Simulation summary

| crystal | symmetry | functional | remark | ΔE_f [eV atom⁻¹] | observed |
|---|---|---|---|---|---|
| rocksalt GeSe | - | PBEsol | - | -0.2 | GeSe (Pnma): formation enthalpy -50.3 kJ/mol (298.15 K) |
| GaS | R3̄m | PBE+D3(BJ) | - | -0.7 | GaS (P63/mmc): formation enthalpy -210 kJ/mol (298 K, thermochemical tables) |
| Co₄SiSb₂ | I4/mcm | PBE | - | -0.1 | - |
| YInAl₂O₆ | P3̄m1 | PBEsol | - | -2.9 | - |
| KInSn | F-43m | PET-OMAD-S (machine-learned potential) | - | -0.1 | - |
| ordered Ga₀.₅In₀.₅P₀.₂₅As₀.₇₅ | Cm | PBEsol | - | -0.2 | - |
| Au2AlSn | P-6m2 | LDA | - | -0.3 | - |
| LaLi | Pm-3m | vdW-DF-C09 | - | 0.2 | - |
| SnGe₂O₆ | C222 | PBE | - | -1.4 | - |
| HfSnPt₂S₈ | C2/m | PBEsol | doubtful: it includes the strain energy of another functional's geometry | -0.7 | - |
| Ag₉In₂Ga | P2/m | MACE-MPA-0 (machine-learned potential) | doubtful | 0.0 | - |
| Pb₂ZrNbO₆ | Pmm2 | PBEsol | - | -2.3 | - |
| ordered Sc₁.₅In₀.₅BN₃ | C2 | LDA | - | -1.1 | - |
| Pb2SnTaO6 | P4/mmm | r²SCAN | doubtful: it includes the strain energy of another functional's geometry | -1.9 | - |
| TiNbNO3 | P21 | SCAN | doubtful: it includes the strain energy of another functional's geometry | -2.6 | - |
| ScGeSbS₄ | Cmme | PBE | - | -0.7 | - |
| Zn₂PH | P6̄m2 | SevenNet-l3i5 (machine-learned potential) | - | 0.2 | - |
| ordered Ta₀.₂₅Nb₀.₇₅C | R3̄m | MACE-MPA-0 (machine-learned potential) | - | -0.6 | - |
| ordered Sn₂.₅Ge₀.₅C₂ | R3m | r²SCAN | doubtful: it includes the strain energy of another functional's geometry | 0.7 | - |
| ordered Sc₀.₅In₀.₅N | C2/m | PBE | - | -0.8 | - |
| SnHfSi₂O₈ | Imm2 | r²SCAN | - | -2.7 | - |
| Sr₂GdReO₆ | Fm3̄m | PBE+U | - | -2.9 | - |
| ZrFeP | Pnma | PBE | - | -1.1 | - |
| NbW₃Te₈ | P6̄m2 | LDA | doubtful: it includes the strain energy of another functional's geometry | -0.1 | - |